Simulation summary

[PBE] wurtzite CdS(10-10) slab, thickness t = 7.3 Å: theoretical minimum vertical band gap = 1.588 eV [lab value: bulk CdS (P63mc): band gap = 2.41 eV]
[WC] AlInO3(11-20) slab (R3c), thickness t = 5.2 Å: theoretical minimum vertical band gap = 1.643 eV
[SCAN] WSSe (R3m), 2D sheet, 3L: theoretical minimum vertical band gap = 0.722 eV [lab value: WSSe (alloy, P63/mmc): optical gap = 1.77 eV (1 layer, micro-photoluminescence peak)]
[LDA] Al2PAs(100) slab (Pmn21), thickness t = 5.9 Å: theoretical minimum vertical band gap = 0.364 eV